Calculated properties

Crystal & Space group & Method & Volume [Å³ per atom] & measured \\
\hline
GaMnV6 & Pm-3, No. 200 & r²SCAN & 13 & - \\
Ga4Mg2Sm & Immm, No. 71 & r²SCAN & 21 & - \\
La3Al2Sn2 & Immm & r2SCAN+rVV10 & 29 & - \\
ScMoO4 & Pbcn & r2SCAN+U & 12 & - \\
SrTiN2 & P4/nmm & r²SCAN & 15 & - \\
Rh2TcTi3 & P-3m1, No. 164 & r²SCAN & 15 & - \\
In2AgMg & I4/mmm, No. 139 & r²SCAN & 22 & - \\
ZrCaRbF7 & Cmcm, No. 63 & r²SCAN & 16 & - \\
AlAuSiO4 & R3c, No. 161 & r²SCAN & 18 & - \\
stannite SnHgCu2Te4 & - & GGA-PBEsol & 29 & - \\
Ag3ZnIn & P21/m & r²SCAN & 18 & - \\
PbNi6Y12 & Im-3, No. 204 & r²SCAN & 24 & - \\
Li2GeTe3 & Cmc21 & HSEsol & 30 & - \\
BiHgNa3 & P2_1/m, No. 11 & r2SCAN+rVV10 & 27 & - \\
ZnMg2LaP3 & P6_3/mmc, No. 194 & r²SCAN & 23 & - \\
InY3O6 & Cmc2_1, No. 36 & r²SCAN & 14 & - \\
epsilon-GaTe & P-6m2 & r²SCAN & 32 & GaTe (C2/m): volume 29.94 Å³/atom (diffraction) \\
AuMg11Ba & C2/m, No. 12 & r²SCAN & 24 & - \\
SnNi2Mg2 & Immm, No. 71 & r²SCAN & 17 & - \\
CaLaMnTaO6 & Pc & r²SCAN & 13 & - \\
Sr5Sn3 & I4/mcm & GGA-PBEsol & 36 & volume 36.60 Å³/atom (diffraction) \\
Ba2Si3 & Cmcm, No. 63 & r²SCAN & 28 & - \\
antiperovskite Fe3RhN & Pm-3m & r²SCAN & 11 & - \\
inverse spinel magnesium gallium oxide & Imma, No. 74 & r²SCAN & 10 & - \\